Simulation summary

Compound, Symmetry, Case, Functional, Remark, V/N [Å^3/atom], experiment
Zr3HfO8, Pmm2, -, CHGNet 0.3.0 (machine-learned potential), -, 12, -
MnAu, Pm-3m, +0.5% uniaxial strain along [001], PBE, -, 16, -
CO2, I-4m2, -, PBEsol+D3(BJ), -, 8, "CO2 (Pa-3): volume 14.82 Å³/atom (150 K, diffraction)"
Ag2NaPS4, P-42_1m, -, MACE-MPA-0+D3(BJ) (machine-learned potential), -, 22, -
NbW3Se6Te2, Pm, -0.8% uniaxial strain along [010], PBE+D3(BJ), -, 21, -
2H-GaP, -, +1.5% uniaxial strain parallel to [1-100], PBEsol, -, 20, unstrained GaP (F-43m): volume 20.24 Å³/atom (diffraction)
Cd2CuMn, P4/mmm, biaxially strained by +2.4% in the (001) plane, PBE, -, 17, -
SnTiPb2O6, P4/mmm, at 10 GPa, MACE-MPA-0 (machine-learned potential), -, 13, -
NbTi5C3N3, Cm, -, GFN1-xTB (tight binding), -, 9, -
Li8GeO6, P6_3cm, -, PBEsol, -, 9, volume 9.37 Å³/atom (diffraction)
K2NiF4-type ZrBa2O4, -, -, PBEsol, -, 17, volume 17.16 Å³/atom (diffraction)
SnCuO2, P4mm, -, LDA, doubtful: it relaxed to a cell whose proportions differ from the given one's by over 8%, 14, -
Sn6AgAu5, P-3m1, -, PBE, -, 24, -
hexagonal GeSb4Te7, P-3m1, -, rev-vdW-DF2, -, 32, -
B6N3AsP2, Cm, biaxially strained by +2% in the (001) plane, GFN1-xTB (tight binding), -, 9, -
high quartz (SiO2), -, -, PBEsol, -, 14, volume 13.23 Å³/atom (diffraction)
SnCuAg2, Pmn2_1, -, PBEsol, -, 17, -
Ga2Th, I4_1/amd, biaxially strained by -0.8% in the (001) plane, MACE-MPA-0 (machine-learned potential), -, 22, unstrained Ga2Th (I41/amd): volume 21.95 Å³/atom (diffraction)
TiNa2F6, P-3m1, -, PBE, -, 13, -
IrTaSi2, Pmn2_1, biaxially strained by -3% in the (001) plane, PBE, -, 14, -
GaInN2, P3m1, -, GFN1-xTB (tight binding), -, 15, -
GdGa3O6, Cm, -, MACE-MPA-0 (machine-learned potential), -, 13, -
Au3Li, I4/mmm, -, PBE+D3(BJ), -, 16, Au3Li (Pm-3m): volume 15.68 Å³/atom (diffraction)
BaTiSi3O9, P-6c2, +1% biaxial strain in the (10-10) plane, rigid-ion Morse (force field), -, 14, unstrained BaTiSi3O9 (P-6c2): volume 13.31 Å³/atom (diffraction)